HfNb<sub>2</sub>Mo<sub>3</sub> (Cmmm), using the TiNb<sub>2</sub>Mo<sub>3</sub> cell parameters by LDA → electronic DOS in a window of about ±0.2 eV centered on the Fermi energy 0.911 states/eV per atom
CoRh<sub>2</sub>Pt (I-4m2), using the RuRh<sub>2</sub>Pt cell parameters by PBEsol+SOC → electronic DOS in a window of about ±0.2 eV centered on the Fermi energy 1.503 states/eV per atom, maximum spin magnetic moment on a single atom 1.885 μ_B, maximum absolute local orbital moment 0.106 μ_B
TiZnBi (I4/mmm), +5.4% [110]/[001] shear strain by HSE06 → electronic DOS in a window of about ±0.2 eV centered on the Fermi energy 0.417 states/eV per atom, strain energy E<sub>s</sub> 8.346 meV per atom, shear stress τ 2.440 GPa
BaPt3Ga4 (P4/mmm) by r²SCAN → electronic DOS in a window of about ±0.2 eV centered on the Fermi energy 0.427 states/eV per atom
rhombohedral nickel carbide, -1% uniaxial deformation along [11-20] by LDA → electronic DOS in a window of about ±0.2 eV centered on the Fermi energy 0.650 states/eV per atom
iron monoboride (Cmcm), +2.4% (001) biaxial strain by AM05 → electronic DOS in a window of about ±0.2 eV centered on the Fermi energy 0.764 states/eV per atom, mean magnitude of the group velocity on the Fermi surface 2.783 10⁵ m/s, electron spin polarization in an energy window around E<sub>F</sub> -43.07 %, maximum spin magnetic moment on a single atom 1.327 μ_B, strain energy E<sub>s</sub> 8.253 meV per atom, half-trace of the in-plane stress tensor (compression negative) 7.734 GPa [lab value: unstrained FeB (Pnma): ordered moment = 1.1 μB (for Fe, 4 K, magnetisation)]
Sc<sub>3</sub>Ir<sub>2</sub>Cu (Cmmm) by r²SCAN+rVV10 → electronic DOS in a window of about ±0.2 eV centered on the Fermi energy 0.486 states/eV per atom
LaAl4 (I4/mmm), on the lattice of SrAl4 by TPSS → electronic DOS in a window of about ±0.2 eV centered on the Fermi energy 0.532 states/eV per atom